[rev-vdW-DF2] MgSnTe2 in P-6m2, under 1 GPa: volume = 37.8 Å³ per atom
[DFT-LDA] ZnBeS2 in R3m, biaxial ε∥ = +2%, (0001) plane: mean electron effective mass = 0.41 electron masses
[GGA-PBEsol] Ni2Pd4Si3 in Amm2: lattice constant a = 3.458 Å, lattice constant b = 10.61 Å, lattice constant c = 6.305 Å, density = 9.005 g/cm³, mean distance to the nearest neighbour = 2.362 Å
[GGA-PBE] Nb2CSi in Pmmn: volume = 14.3 Å³ per atom
[PET-OMAD-S (machine-learned potential)] ordered AlP0.5As0.5 in P-4m2: bulk modulus = 76 GPa
[DFT-LDA] Li2PdCd in Fm-3m (remark: without LO-TO splitting): highest zone-center phonon frequency = 426 cm⁻¹
[vdW-DF-C09] BaSrHf2O6 in Imm2, at 5 GPa: volume = 13.6 Å³ per atom
[GGA-PBE] NbTaCN in P-6, (11-20) biaxial strain, ε∥ = +1.5%, ε⊥ = 0: density of states within about 0.4 eV of the Fermi level = 0.364 states/eV per atom, energy relative to the unstrained cell = 10.01 meV/atom, mean in-plane stress, positive in tension = 9.143 GPa
[GGA-PBEsol] NiTi2Si in I-4m2: density of states within about 0.2 eV of the Fermi level = 0.961 states/eV per atom, mean Fermi velocity = 2.137 10⁵ m/s
[LDA+SOC] fluorite-type SnO2 in Fm-3m (remark: doubtful: the gap is so narrow that the bands may be crossed or inverted): calculated smallest direct gap = 1.397 eV [experimental value: SnO2 (P42/mnm): band gap 3.5 eV (approximate)]
[GFN1-xTB (tight binding)] ordered Ge0.75Si0.25 in P3m1: volume = 23.6 Å³ per atom
[PET-OMAD-S (machine-learned potential)] NaCO2 in P21/c: volume = 11.9 Å³ per atom [experimental value: volume 11.92 Å³/atom (295 K, diffraction)]
[PBE+D3(BJ)] WMoTa2S8 in P3m1, at 3 GPa: change in volume = -4.680 %
[DFT-LDA] ZnGeN2 in P-6m2, under 6 GPa: volume = 11.6 Å³ per atom [experimental value: ZnGeN2 (Pna21) at ambient pressure: volume 11.40 Å³/atom (diffraction)]
[MACE-MPA-0 (machine-learned potential)] In2Ti4BO in P-3m1: lowest optical phonon at the zone centre (negative if imaginary) = 60.31 cm⁻¹
[SevenNet-l3i5 (machine-learned potential)] rock-salt ZnO in Fm-3m: longitudinal speed of sound in a polycrystal = 6.165 km/s, transverse speed of sound in a polycrystal = 3.011 km/s, elastic Debye temperature = 464.2 K [experimental value: ZnO (P63mc): longitudinal speed of sound 5.96 km/s (Voigt-Reuss-Hill average of measured elastic constants), transverse speed of sound 3 km/s, Debye temperature 415 K]
[GGA-PBE] NiPd2PtSi2 in P3m1 (remark: doubtful: it includes the strain energy of another functional's geometry): formation energy = -0.51 eV per atom
[rVV10] Al2LuScO6 in P21/c: hole mass (harmonic mean over directions) = 1.242 m_e
[optB88-vdW] NiMnCoFe3 in P4mm (remark: doubtful): density of states within about 0.2 eV of the Fermi level = 1.229 states/eV per atom, spin polarisation near the Fermi level = 14.73 %, largest spin moment on one atom = 2.119 μB
[GGA-PBE] MnSi12C2 in Imma: calculated gap between filled and empty bands at the mesh's k-points, which can be wider than the band gap (0 if under 0.1 eV) = 0.00 eV
[GGA-PBE] HgNdMgNa in F-43m (remark: not the ground state): density of states within about 0.2 eV of the Fermi level = 2.134 states/eV per atom, mean Fermi velocity = 1.406 10⁵ m/s, spin polarisation near the Fermi level = 53.96 %, largest spin moment on one atom = 3.518 μB
[GGA-PBEsol] InGaAs2 in Fdd2: energy relative to the Pmn21 order = -6.232 meV/atom
[GGA-PBEsol] ordered Mg0.5Cd0.5 in Fd-3m, lattice fixed to that of LiCd (remark: without LO-TO splitting): highest zone-center phonon frequency = 277 cm⁻¹
[GGA-PBEsol] YAgS2 in R-3m (remark: without LO-TO splitting): highest zone-center phonon frequency = 273 cm⁻¹
[DFT-LDA] Sn3NiAu2 in R-3c: calculated band gap = 0.00 eV
[PBEsol+D3(BJ)] Sb2STe2 in R3m (remark: doubtful): mean electron effective mass = 0.14 electron masses
[CHGNet 0.3.0 (machine-learned potential)] ordered In0.5Al0.5P0.5Sb0.5 in R3m, biaxial ε∥ = -2%, (0001) plane (remark: doubtful: it relaxed to a cell whose proportions differ from the given one's by over 8%): volume = 26.1 Å³ per atom
[PET-OMat-S (machine-learned potential)] Co3NiGeSi3 in R3: elastic constant C44 = 82.57 GPa, Poisson's ratio (Hill average) = 0.296, longitudinal speed of sound in a polycrystal = 6.578 km/s, transverse speed of sound in a polycrystal = 3.538 km/s, elastic Debye temperature = 523.1 K
[GGA-PBE] Ge2Se3S, sheet: formation energy = -0.15 eV per atom
[SevenNet-0 (machine-learned potential)] NiAs-type TiS, -1.5% uniaxial strain parallel to [11-20] (remark: without LO-TO splitting): highest zone-center phonon frequency = 396 cm⁻¹
[GGA-PBEsol] Si4CGe3 in Amm2, -0.8% uniaxial strain parallel to [010]: volume = 18.2 Å³ per atom
[GGA-PBE] BiInPd4Y4 in P4/m: volume = 22.8 Å³ per atom